Computed values

When SnCoGe (F-43m, no. 216) is calculated with r²SCAN, the lattice constant a is 5.891 Å.
We ran GGA-PBEsol on rock-salt PuSb and found that its lattice constant a is 6.156 Å, its density is 10.42 g/cm³, its mean distance to the nearest neighbour is 3.078 Å and its mean distance from Sb to its 6 nearest neighbours is 3.078 Å. Measurements on PuSb (Fm-3m) find a = 6.241 Å (diffraction) and a density of 9.86 g/cm³ (fcc).
When ScIn3Ti2Zn2N2 (Fmmm) is calculated with r²SCAN (remark: doubtful: the cell and its end members may not have kept one structure), the energy of mixing from Sc2TiZnN and In2TiZnN in the P4/mmm structure is -23.82 meV/atom.
When RbAg2AuSe2 (C2/m, no. 12) is calculated with SG4, the formation energy is -0.4 eV per atom.
We ran r2SCAN+SOC on the (110) surface of LaScZn2 (P4/mmm) (9.7 Å film) and found that its work function is 3.3 eV.
When MnFe2Ni (R-3m, no. 166) is calculated with GGA-PBEsol (remark: doubtful), the lowest optical phonon at the zone centre (negative if imaginary) is 111.8 cm⁻¹.
When a cobalt dopant on a manganese site in G-phase MnAl12 (sublattice concentration 1/4) is calculated with r²SCAN, the substitution energy is 0.0 eV.
When In substituting for Zn (site 1 of 5) in CdZn5SSe5 (P3m1) (1 in 15) is calculated with GGA-PBEsol, the substitution energy is 1.4 eV.
We ran r²SCAN on a neutral V vacancy (next to 6 N) in Nb2VCN2 (P3m1) (48-atom cell) and found that its mean outward shift of the defect site's first shell of neighbours is 0.103 Å and its largest shift of a host atom is 0.107 Å.
We ran AM05 on Mg5RhIn2 (Amm2, no. 38) and found that its volume is 19 Å³ per atom.
We ran r²SCAN on Al substituting for As in Ti2CAs (P63/mmc) (12.5% Al) and found that its lattice constant a is 3.168 Å, its lattice constant c is 12.24 Å, its mean distance from the doped site to its 6 nearest neighbours is 2.715 Å and its change in volume per atom is 0.283 %.
When Sn2Ge3SeTe4 (Imm2, no. 44) is calculated with HSE12s, the calculated band gap is 0.2 eV.
We ran EV93 on Sb substituting for Ti (site 1 of 2) in Cu2Ti3O8 (C2/m) (1 in 6) (remark: not the ground state) and found that its net spin moment of the cell is 2.986 μB and its largest spin moment on one atom is 0.518 μB.
When a neutral Mg-on-Zn antisite (site 5 of 6) in MgZn6O7 (R3m) (42-atom cell, from the pure elements) is calculated with GGA-PBEsol, the formation energy is -2.4 eV.
We ran HSE06 on a neutral iodine monovacancy (site 4 of 4) in Pb2AuI7 (P-1, no. 2) (30 atoms per supercell, pure elements as reference) (remark: doubtful: it includes the strain energy of another functional's geometry) and found that its formation energy is 1.2 eV.
We ran GGA-PBEsol on a slab cut parallel to the (110) plane of HgSb2 (t ≈ 10 Å, outermost Sb atoms replaced with P) and found that its calculated band gap is 0.0 eV.
We ran r²SCAN on a neutral scandium antisite on the aluminum site in Sc3RuAl2 (P4/mmm, no. 123) (supercell of 24 atoms) and found that its density of states within about 0.4 eV of the Fermi level is 0.521 states/eV per atom.
When Mg3La4Sc (P4/mmm, no. 123) is calculated with r²SCAN, the formation energy is -0.1 eV per atom.
When a neutral oxygen monovacancy (4-fold site) in CaCr2HfO6 (R3, no. 146) (supercell of 40 atoms) is calculated with r²SCAN, the net spin moment of the cell is 0.000 μB and the largest spin moment on one atom is 2.823 μB.
We ran HSE06 on Ba3Mg2As4 (C2/m, no. 12) and found that its calculated smallest direct gap is 0.289 eV.
We ran HSE06+D3(BJ) on a fluorine dopant on a sulfur site in 1T-VS2 (P-3m1, no. 164) (25% F-doped) and found that its net spin moment of the cell is 3 μB and its largest spin moment on one atom is 1.813 μB.
When a neutral oxygen self-interstitial in PuO2 (Fm-3m, no. 225) (supercell of 24 atoms) is calculated with r²SCAN (remark: doubtful), the density of states within about 0.4 eV of the Fermi level is 0.570 states/eV per atom and the spin polarisation near the Fermi level is 100 %.
We ran r2SCAN+rVV10 on Y5AsSb4(110) surface (I4/mmm, no. 139) (d_slab = 12.1 Å) and found that its density of states within about 0.2 eV of the Fermi level is 0.089 states/eV per atom.
When VCr3(001) surface (Cmcm, no. 63) (d_slab = 4.0 Å) is calculated with r²SCAN, the surface energy is 3.4 J/m².
When a silver dopant on a magnesium site (site 2 of 6) in Mg3ZnO4 (R3m, no. 160) (16.7% Ag-doped) is calculated with HSEsol (remark: doubtful), the calculated widest gap near the Fermi level is 1.711 eV.
When NiV2O6(001) surface (C2/c, no. 15) (d_slab = 10.6 Å) is calculated with GGA-PBEsol, the surface energy is 0.8 J/m².
We ran HISS+SOC on Zr2V2C3N (C2/m, no. 12) and found that its calculated band gap is 0.0 eV.
We ran r²SCAN on a neutral Ir vacancy (site 3 of 3) in Ca2Ir4ZnP3 (P-4m2) (30-atom cell, from the pure elements) and found that its formation energy is 0.2 eV.
We ran N12 on Ba4ZnHgAsP3 (P1, no. 1) (remark: doubtful: it includes the strain energy of another functional's geometry) and found that its energy of mixing from Ba4Hg2AsP3 and Ba4Zn2AsP3 in the P1 structure is 6.443 meV/atom.
When a zinc dopant on a silver site in Ag2CdSnS2Se2 (Fmm2, no. 42) (12.5% Zn-doped) is calculated with r²SCAN, the lattice constant a is 8.249 Å, the lattice constant b is 8.468 Å, the lattice constant c is 11.97 Å, the mean distance from the doped site to its 4 nearest neighbours is 2.426 Å and the change in volume per atom is -0.399 %.
We ran GGA-PBEsol on Ca5Ge3O (Fmmm) and found that its density of states within about 0.4 eV of the Fermi level is 0.550 states/eV per atom.
We ran HSE06 on InGaAlSb3 (Amm2) and found that its density of states within about 0.4 eV of the Fermi level is 0.274 states/eV per atom.